1. Li6AsO5Cl [F-43m]: rSCAN volume 11.5 Å³/atom
2. Hf2Nb3N5 [R-3m]: DFT (PBE) volume 11.2 Å³/atom
3. Sn2BiNbO6, freestanding sheet, +0.8% in-plane biaxial strain: DFT (PBEsol) ionization potential 5.53 eV
4. LaBiGa2O6 [P4/mmm]: DFT (PBEsol) volume 11.8 Å³/atom
5. rock-salt TaC [Fm-3m]: DFT (PBEsol) formation energy -0.67 eV/atom [lab value: formation enthalpy -34 kcal/mol, or -0.737 eV/atom (cubic face-centered)]
6. Sc3In2GaN6 [C2/m]: CHGNet 0.3.0+D3(BJ) (machine-learned potential) volume 11.4 Å³/atom
7. CaTi4P6O24 [R-3], +2.25% uniaxial strain along [0001], other dimensions held: DFT (PBEsol) energy relative to the unstrained cell 2.574 meV/atom, uniaxial stress, positive in tension 3.324 GPa
8. Pd3GaBiS2 [R-3m], +1.5% isotropic strain within the (10-10) plane: DFT (PBE) volume 19.7 Å³/atom
9. HfZr2N3 [C2/m]: DFT (PBE) (remark: doubtful: it includes the strain energy of another functional's geometry) energy relative to the C2/m order with 44% unlike pairs 1.971 meV/atom
10. Fe3Al [Fm-3m]: DFT (PBE) density 6.840 g/cm³, mean distance to the nearest neighbour 2.484 Å, lattice constant a 5.738 Å, mean distance from the Al site to its 8 nearest neighbours 2.484 Å [lab value: density 6.72 g/cm³ (DO3, nominal Fe3Al, alloy listed with about 2.5 wt% Cr and 1 wt% Nb), a = 5.792 Å (BiF3 type (D03))]
11. CdPbS2 [P-4m2], in the CdHgS2 lattice: MACE-MPA-0 (machine-learned potential) (remark: without LO-TO splitting) highest zone-center phonon 283 cm-1
12. NbW2Mo [Pmmm], -1.5% biaxial strain in the (001) plane, other dimensions held: PW91 density of states within about 0.2 eV of the Fermi level 0.434 states/eV per atom, mean Fermi velocity 7.607 10⁵ m/s
13. wurtzite zinc telluride [P63mc], -3% [0001] uniaxial strain: DFT (PBEsol) volume 27.5 Å³/atom [lab value: unstrained ZnTe (P63mc): volume 27.59 Å³/atom (diffraction)]
14. Zn2InAlO5 [P63/mmc], +2% isotropic strain within the (0001) plane: DFT (PBEsol) lowest optical phonon at the zone centre (negative if imaginary) 39.97 cm⁻¹, mean electronic relative permittivity 4.302, long-wavelength refractive index (mean over directions) 2.074, birefringence (extraordinary less ordinary index) -0.048
15. In2GaAlO6 [Cm], +2% isotropic strain within the (001) plane: DFT-LDA electron effective mass 0.20 m_e
16. Sn3GeO8 [Cmmm], -1% uniaxial strain along [001]: DFT (PBE) volume 11.8 Å³/atom